Compound	Space group	System	experimental value	Functional	Computed band gap [eV]
gold	-	film, in (111) orientation,, around 12 angstroms thick, outermost gold swapped out for aluminum	-	LDA	0.00
HfTiS6	Pm	sheet, 1 layer	-	PBE+D3(BJ)	0.56
α-quartz silica	-	(0001) facet, film thickness 5.5 Å	bulk SiO2 (α-quartz, P3121): band gap 8.9 eV	GGA-PBE	3.40
In3AlGa2Se3Te3	-	2D slab	-	GGA-PBEsol	0.48
MgZnO2	R-3m	(11-20) facet, film thickness 9.1 Å	Mg0.5Zn0.5O (alloy): band gap 4.5 eV (film, metastable solid solution)	PBE0@PBE	3.51
TiF2Br2	Cmmm	-	-	r2SCAN+D3(BJ)-ATM	0.78
1T-hafnium diselenide	-	2D slab, thickness of 3 layers	bulk HfSe2 (CdI2 type, P-3m1): band gap 1.13 eV (indirect, optical absorption)	HSE06@PBE	1.31
VSnSe4	C2/m	sheet, 1 layer	-	GGA-PBEsol	0.00
ZrNbCN	R3m	(11-20) facet, film thickness 6.4 Å	-	r²SCAN	0.00
niobium	Im-3m	(001) facet, film thickness 9.8 Å	bulk Nb (Im-3m): band gap 0 eV (a metal, no gap)	MS2	0.00
silicon carbide	P-6m2	2D slab, thickness of 4 layers	bulk SiC (hexagonal, P63mc): band gap 3.26 eV	rev-vdW-DF2	1.72
NbVN2	P3m1	(11-20) facet, film thickness 6.2 Å	-	GGA-PBE	0.00
InNbS2Se2	Pm	-	-	r²SCAN	0.00
SnSiGeO6	P1	-	-	GGA-PBE	2.86
zircon-type ScAsO4	I41/amd	-	-	PW91	3.65
CdMnCl4	-	2D slab	-	rSCAN	2.98
W2Mo	Fmmm	-	-	PW91	0.00
WMoReS6	Cm	-	-	optB88-vdW	0.00
B4SbP3	P-43m	-	-	GGA-PBEsol	0.81
ZrNb3C2N2	P3m1	(11-20) surface, 7.7 Å film	-	r²SCAN	0.00
α-titanium monoxide	C2/m	(010) facet, film thickness 8.2 Å	-	LDA	0.00
NaCrSe2	R-3m	(11-20) facet, film thickness 7.3 Å	-	HSEsol	0.95
tetragonal WSi2	I4/mmm	(110) surface, 6.8 Å film	WSi2 (hexagonal, P6222): band gap 0.4 eV (film, from temperature dependence of resistivity, resistivity versus temperature)	r2SCAN+SOC	0.00
HfCo2Si	P4/mmm	(110) facet, film thickness 3.9 Å	-	GGA-PBEsol	0.00
CoPtNi2Si4	Pm	-	-	LDA	0.00
InAlO3	R3c	(11-20) facet, film thickness 10.4 Å	-	HSE06@PBE	3.25
K2AlF5	P4/mmm	-	-	HSE06@PBE	8.73
CsRb4Ca2As3	I4/mmm	(100) facet, film thickness 5.5 Å	-	GGA-PBE	0.22
SnGe2Se3	Cm	(010) facet, film thickness 8.0 Å	-	HSEsol	1.27
BPS2O2	C2	-	-	HSE06@PBE	3.88
germanium phosphide	C2/m	-	band gap 0.9 eV	r2SCAN+rVV10	0.45
InAlAsBi	R3m	-	-	r²SCAN	0.00